DFT results

[DFT (PBEsol)] ordered In0.5Al1.5AsN (C2, #5): average electron effective mass = 0.14 m_e
[DFT (PBE)] tetragonal WMgSr2O6, ε_[001] = +0.8%, uniaxial: average electron effective mass = 1.30 m_e
[PBEsol+D3(BJ)] 2H-ZnS, ε_[11-20] = -1.2%, uniaxial: average electron effective mass = 0.18 m_e; vs lab value: unstrained ZnS (P63mc): electron mass = 0.28 m_e (experimental value quoted from Madelung's 1992 compilation)
[DFT-LDA] ordered AlSe0.5S0.5, 2D sheet (remark: doubtful): average electron effective mass = 0.52 m_e
[GFN1-xTB (tight binding)] AlB3N4 (Imm2, #44), P = 1.5 GPa (remark: doubtful: it relaxed to a cell whose proportions differ from the given one's by over 8%): average electron effective mass = 1.31 m_e
[DFT (PBE)] ordered Hf0.5Zr0.25Ti0.25O2 (Pmm2, #25), biaxial ε∥ = +1%, (001) plane: average electron effective mass = 1.34 m_e
[DFT (PBEsol)] Y3Sc2InN6 (P2/m), -0.75% uniaxial strain along [100]: average electron effective mass = 0.24 m_e
[PW91] ordered GeS0.5Se0.5 (P2_1/m, #11), biaxial ε∥ = +3.6%, (001) plane: average electron effective mass = 0.28 m_e
[DFT-LDA] MgAgBO3 (C2/c, #15), lattice parameters set to NaMgBO3 values: average electron effective mass = 0.36 m_e
[DFT (PBE)] Mg2TiGeO6 (R3), -0.8% biaxial strain in the (10-10) plane: average electron effective mass = 1.37 m_e
[DFT (PBEsol)] SnWO5 (Pm), +0.75% biaxial strain in the (001) plane (remark: doubtful: the gap is so narrow that the bands may be inverted): average electron effective mass = 0.45 m_e
[DFT (r2SCAN)] ordered In0.75Ga0.25Se0.75S0.25, 2D sheet, in-plane εxx = εyy = -1.2%: average electron effective mass = 0.25 m_e
[DFT (PBEsol)] ordered Cd0.5Zn0.5S (P3m1, #156): average electron effective mass = 0.14 m_e
[DFT (PBEsol)] MgFBr (P6_3/mmc, #194), [1-100] axis strained by +2.4%, remaining dimensions unchanged: average electron effective mass = 0.38 m_e
[PBE+D3(BJ)] cuprite (Cu2O): average electron effective mass = 0.94 m_e; vs lab value: electron mass = 0.96 m_e
[DFT (PBE)] ordered Mg0.125Zn0.875O (Pm, #6): average electron effective mass = 0.18 m_e
[rSCAN] TiPbSr2O6 (I4/m, #87): average electron effective mass = 0.39 m_e
[WC] YScO3 (R3c, #161) (remark: doubtful): average electron effective mass = 2.03 m_e
[DFT (PBE)] ordered Hf0.5Zr0.5O2 (Pmn2_1, #31), P = 2 GPa (remark: doubtful): average electron effective mass = 1.02 m_e
[DFT (PBE)] ordered In1.5Al0.5O3 (R3, #146): average electron effective mass = 0.20 m_e
[PW91] CdSnSSe (Pmm2, #25) (remark: doubtful): average electron effective mass = 0.33 m_e
[rVV10] ordered Mo0.5W0.5Te2 (C2/m, #12), ε_[010] = -0.5%, uniaxial (remark: doubtful): average electron effective mass = 0.52 m_e
[DFT (PBE)] SrLi2GeS4 (I-42m, #121), biaxial ε∥ = -0.8%, (001) plane: average electron effective mass = 0.42 m_e
[rSCAN] ordered Hf0.5Zr0.5Se2, 2D sheet, in-plane εxx = εyy = +2% (remark: doubtful): average electron effective mass = 0.37 m_e